Benchmark for SmAg2Si2 (I4/mmm)

Volume: calculated: r2SCAN 18.75 Å³/atom | experiment: 18.58 Å³/atom (diffraction)